How well do first-principles methods describe LaRhSi3 (I4mm)?

Lattice constant a: calculated: DFT-PBE 4.284 Å; DFT-PBEsol 4.239 Å; DFT-r2SCAN 4.272 Å | lab: 4.269 Å (BaNiSn3-type tetragonal, 300 K, powder X-ray diffraction); 4.269 Å (BaNiSn3 type, powder x-ray diffraction)
Electron-phonon coupling: calculated: DFT-PBEsol 0.454; linear response in PBEsol 0.45; DFT-r2SCAN 0.54 | lab: 0.5 (BaNiSn3-type tetragonal, ceramic, by McMillan's formula, specific heat with McMillan inversion)
Band gap: calculated: WC 0.00 eV; DFT-PBE 0.00 eV; optB88-vdW 0.00 eV; PBEsol+SOC 0.00 eV; rev-vdW-DF2 0.00 eV; RPBE 0.00 eV; DFT-HSE06 0.00 eV; DFT (LDA) 0.00 eV; rSCAN 0.00 eV; PW91 0.00 eV; DFT-PBEsol 0.00 eV; DFT-r2SCAN 0.00 eV; PBEsol+DMFT 0.00 eV; r2SCAN+rVV10+SOC 0.00 eV | lab: 0 eV (a metal, no gap)
Debye temperature: calculated: DFT-r2SCAN 418 K | lab: 357 K (BaNiSn3 type, calorimetric, low-temperature heat capacity)
Lattice constant c: calculated: DFT-PBEsol 9.795 Å; DFT-r2SCAN 9.863 Å; DFT-PBE 9.878 Å | lab: 9.836 Å (BaNiSn3-type tetragonal, 300 K, powder X-ray diffraction); 9.829 Å (BaNiSn3 type, powder x-ray diffraction)
Superconducting temperature: calculated: DFT-r2SCAN 2.2 K; anisotropic Eliashberg theory in PBEsol 1 K; r2SCAN, by McMillan's formula 2.6 K; r2SCAN, by Allen and Dynes formula 2.6 K; isotropic Eliashberg theory in PBEsol 0.9 K | lab: 2.7 K (tI10 (BaNiSn3 type))